Computed values

Task: estimate the DFT (PBEsol) result for TiAl2Pt (P4/mmm).
Answer: volume 14.8 Å³/atom

Task: estimate the mBEEF result for TaNb4TiC3 (Cm).
Answer: density of states within about 0.2 eV of the Fermi level 0.315 states/eV per atom

Task: estimate the r2SCAN meta-GGA result for MgZn4STe4 (I-4m2).
Answer: electron effective mass 0.15 m_e

Task: estimate the r2SCAN meta-GGA result for Fe2Se3 (R-3) (remark: doubtful: it includes the strain energy of another functional's geometry).
Answer: formation energy -0.14 eV/atom

Q: What does r2SCAN meta-GGA give for TlTaO4 (P2/c)?
A: The bulk modulus is 156 GPa.

Q: What does DFT (PBEsol) give for PtGa2SnO6 (R3)?
A: The lowest optical phonon at the zone centre (negative if imaginary) is -108.0 cm⁻¹.

Q: What does HSE06 hybrid DFT give for Tl2BiSbO8 (Immm)?
A: The theoretical smallest direct gap is 0.241 eV.

Q: What does DFT (PBEsol) give for alpha-TiPd (uniaxial strain ε = -2.4% along [100])?
A: The density of states within about 0.2 eV of the Fermi level is 1.185 states/eV per atom, the mean Fermi velocity is 2.856 10⁵ m/s, the energy relative to the unstrained cell is 4.670 meV/atom and the uniaxial stress, positive in tension is -4.402 GPa.

Task: estimate the B1WC result for Cd3ZnS4 (R-3m) (external pressure of 8 GPa).
Answer: onset of strong absorption (10 per μm) 3.675 eV, reflectance at 589 nm 23.81 %, refractive index at 589 nm 2.906, extinction coefficient at 589 nm 0.007, refractive index at 193 nm 1.890 and extinction coefficient at 193 nm 2.468

Q: What does r2SCAN+SOC give for Mn2S3 (R-3c) (at 6 GPa)?
A: The density of states within about 0.2 eV of the Fermi level is 0.409 states/eV per atom, the largest spin moment on one atom is 2.596 μB and the largest orbital moment on one atom, in size is 0.005 μB.

Q: What does HSE06 hybrid DFT give for Tl2TaSBr5 (I4mm)?
A: The theoretical band gap is 2.70 eV.

Q: What does r2SCAN+D3(BJ) give for Cl (Cmce) (uniaxial strain ε = +2.25% along [100])?
A: The hole mass (harmonic mean over directions) is 3.248 m_e.

As measured, C20H20F6O4PS12 (P-1) has a volume of 12.20 Å³/atom (293 K, diffraction).
Q: What does r2SCAN+D3(BJ) give for C20H20F6O4PS12 (P-1)?
A: The volume is 11.7 Å³/atom.

Q: What does r2SCAN meta-GGA give for BaCoSn3 (I4mm) ([110], [001] shear strain component = +2.4%)?
A: The density of states within about 0.2 eV of the Fermi level is 0.492 states/eV per atom, the energy relative to the unstrained cell is 1.399 meV/atom and the shear stress is 0.740 GPa.

Q: What does EAM (force field) give for FePtPdCo (I-4m2)?
A: The bulk modulus is 211 GPa.

Q: What does r2SCAN meta-GGA give for Ag4IrPtNi2Al8 (Fmm2)?
A: The density of states within about 0.4 eV of the Fermi level is 0.286 states/eV per atom.